## Zr2AgC in P63/mmc, on the lattice of Zr2InC
DFT (LDA) results
DOS near E<sub>F</sub> (about ±0.2 eV): 0.841 states/eV per atom

## WC-type NbN, +1.2% [1-100]/[11-20] shear strain
WC results
DOS near E<sub>F</sub> (about ±0.2 eV): 0.124 states/eV per atom
strain energy E<sub>s</sub>: 0.907 meV/atom
shear component of the stress tensor: 2.257 GPa

## Ti<sub>5</sub>C<sub>2</sub>N<sub>3</sub> in R-3m, no. 166
LDA (VWN) results
DOS near E<sub>F</sub> (about ±0.2 eV): 0.320 states/eV per atom

## CsCl-type RuSi
DFT-PBE results
remark: doubtful
DOS near E<sub>F</sub> (about ±0.2 eV): 0.116 states/eV per atom

## Al<sub>2</sub>CuPt in P4mm, no. 99
DFT-r2SCAN results
DOS near E<sub>F</sub> (about ±0.2 eV): 0.241 states/eV per atom
⟨v<sub>F</sub>⟩: 8.858 10⁵ m/s

## InB2Sb3 in Fmm2
DFT (LDA) results
DOS near E<sub>F</sub> (about ±0.2 eV): 0.175 states/eV per atom

## Ti2WGe6 in C222, -1.5% biaxial strain in the (001) plane
DFT-PBEsol results
DOS near E<sub>F</sub> (about ±0.2 eV): 0.313 states/eV per atom
strain energy E<sub>s</sub>: 7.986 meV/atom
average in-plane normal stress (+ tensile, − compressive): -5.658 GPa

## Mg<sub>2</sub>LaGe<sub>2</sub> in P-3m1, no. 164
DFT-PBE results
DOS near E<sub>F</sub> (about ±0.2 eV): 0.548 states/eV per atom

## PdNi<sub>3</sub>Ge<sub>4</sub> in Pm, no. 6
PW91 results
DOS near E<sub>F</sub> (about ±0.2 eV): 0.318 states/eV per atom

## TaP in P-6m2, -1.5% biaxial strain in the (11-20) plane
DFT-PBEsol results
DOS near E<sub>F</sub> (about ±0.2 eV): 0.152 states/eV per atom
⟨v<sub>F</sub>⟩: 4.352 10⁵ m/s
strain energy E<sub>s</sub>: 9.617 meV/atom
average in-plane normal stress (+ tensile, − compressive): -6.340 GPa

## FeIrMn<sub>6</sub>N<sub>2</sub> in Fm-3m, no. 225
DFT-PBE results
DOS near E<sub>F</sub> (about ±0.2 eV): 1.246 states/eV per atom
spin polarisation in the vicinity of the Fermi level: 11.04 %

## CdSnPbSe<sub>3</sub> in I4mm, no. 107, at 8 GPa
DFT-r2SCAN results
DOS near E<sub>F</sub> (about ±0.2 eV): 0.074 states/eV per atom

## BiCd<sub>2</sub>Br in P3m1, no. 156
PBE+D3(BJ) results
DOS near E<sub>F</sub> (about ±0.2 eV): 0.191 states/eV per atom
⟨v<sub>F</sub>⟩: 4.400 10⁵ m/s

## bcc Ni
DFT-PBE results
DOS near E<sub>F</sub> (about ±0.2 eV): 1.648 states/eV per atom
⟨v<sub>F</sub>⟩: 2.681 10⁵ m/s
spin polarisation in the vicinity of the Fermi level: -66.68 %
maximum atom-resolved spin moment: 0.559 μB
total energy with respect to the face-centered cubic phase: 94.91 meV/atom
experimental value: Ni (Fm-3m): ordered moment 0.62 μB (for Ni, neutron scattering)

## MoFeBa<sub>2</sub>Se<sub>6</sub> in I4/m, no. 87
DFT (LDA) results
remark: doubtful
DOS near E<sub>F</sub> (about ±0.2 eV): 0.601 states/eV per atom
spin polarisation in the vicinity of the Fermi level: -64.05 %
maximum atom-resolved spin moment: 2.358 μB

## TaMoN2Cl2 in P-6m2
PBE+D3(BJ) results
DOS near E<sub>F</sub> (about ±0.2 eV): 0.701 states/eV per atom